DFT results

ordered NiGe₀.₅Si₀.₅ (P2₁/m, monoclinic), uniaxial ε_[100] = +2.4%, ε⊥ = 0 / PBE / theoretical band gap: 0.00 eV
PdFe3 (Cmmm) / PBEsol / net moment: 2.08 μB per atom
Mg₂BVO₆ (R3, rhombohedral) / r2SCAN (remark: doubtful: it includes the strain energy of another functional's geometry) / energy of formation: -2.75 eV per atom
TaNbO4 (Cmmm), at 20 GPa / r2SCAN / volume: 11.0 Å³ per atom
rock-salt CaTe (Fm-3m) / r2SCAN / mean electronic relative permittivity: 5.881 / long-wavelength refractive index (mean over directions): 2.425 / birefringence (extraordinary less ordinary index): 0.000
ZrSi (Pm-3m) / PBEsol / density of states within about 0.4 eV of the Fermi level: 1.226 states/eV per atom / energy relative to the Cmmm structure: 214.1 meV/atom
Hf₂Ti₂C₃N (R3̄m, rhombohedral) / PBE / density of states within about 0.2 eV of the Fermi level: 0.149 states/eV per atom
D023 HfAl₃ / PBEsol (remark: doubtful: it includes the strain energy of another functional's geometry) / energy of formation: -0.41 eV per atom [measured: formation enthalpy -148 kJ/mol (powder, 300 K, high-temperature direct drop calorimetry)]
Mg₃Cd₃S₄Se₂ (Cm, monoclinic) / PBEsol / lattice constant a: 12.63 Å / lattice constant b: 3.809 Å / lattice constant c: 10.78 Å / density: 4.926 g/cm³ / mean distance to the nearest neighbour: 2.643 Å / β of the conventional cell: 115.2 °
ZrTiN2 (P4/mmm), +0.5% uniaxial strain along [001] / WC / density of states within about 0.2 eV of the Fermi level: 0.430 states/eV per atom
Ti₃NiSi₄ (Pm, monoclinic), pressure: 7.5 GPa / LDA / density of states at the Fermi level: 0.488 states/eV per atom
RuCoB₂ (P2₁/m, monoclinic) / MACE-MPA-0 (machine-learned potential) (remark: doubtful: it relaxed to a cell whose proportions differ from the given one's by over 8%) / shear modulus (Hill average): 97.98 GPa / Young's modulus (Hill average): 264.7 GPa / Poisson's ratio (Hill average): 0.351 / longitudinal speed of sound in a polycrystal: 7.085 km/s / transverse speed of sound in a polycrystal: 3.396 km/s / elastic Debye temperature: 549.1 K
CuInS₂ (P6₃/mmc, hexagonal) / SevenNet-l3i5 (machine-learned potential) / shear modulus (Hill average): 12.73 GPa / Young's modulus (Hill average): 35.39 GPa / elastic constant C11: 61.10 GPa / elastic constant C12: 29.55 GPa / elastic constant C13: 45.59 GPa / elastic constant C33: 198.3 GPa
YVCoCu (Amm2, orthorhombic) / SevenNet-0 (machine-learned potential) (remark: without LO-TO splitting) / top optical phonon: 241 cm⁻¹
KNa₂PS₄ (I4̄2m, tetragonal), constrained to the KAg₂PS₄ lattice / HSE06@PBE / theoretical band gap: 3.83 eV
Bi₂Te₃, atomically thin sheet, under an in-plane biaxial strain of +2% / SCAN / energy relative to the unstrained cell: 5.222 meV/atom / mean in-plane stress, positive in tension: 1.380 N/m
LaYAl₂O₆ (I4̄2m, tetragonal), -1% axial strain in the [001] direction / PBEsol / energy relative to the unstrained cell: 1.062 meV/atom / uniaxial stress, positive in tension: -3.135 GPa
InAuO (Cmme, orthorhombic) / PBE / volume: 21.6 Å³ per atom
ordered GaP₀.₆As₀.₄ (R3m, rhombohedral), (0001) in-plane biaxial strain of -0.75% / vdW-DF2 / theoretical band gap: 0.00 eV [measured: unstrained GaP0.6As0.4 (alloy, F-43m): band gap 2.1 eV (300 K)]
WTiO₄ (Cmmm, orthorhombic) / PET-MAD-S 1.6 (machine-learned potential) / lowest optical phonon at the zone centre (negative if imaginary): 109.0 cm⁻¹
CuMnSb (I4̄m2, tetragonal), -2% axial strain in the [001] direction / PBEsol / density of states within about 0.4 eV of the Fermi level: 0.404 states/eV per atom / largest spin moment on one atom: 3.819 μB / energy relative to the unstrained cell: 1.682 meV/atom / uniaxial stress, positive in tension: -1.643 GPa [measured: unstrained CuMnSb (cubic half-Heusler, F-43m): ordered moment 3.95 μB (for Mn)]
HfCl4 (P2/c) / HSE06@PBE / theoretical smallest direct gap: 5.486 eV
α′-CoFe / LDA / net moment: 2.16 μB per atom [measured: saturation moment per atom 2.4 μB (nearly complete atomic order)]
Ba₂CdGeO₅ (Pmm2, orthorhombic) / PBE / density of states within about 0.2 eV of the Fermi level: 0.157 states/eV per atom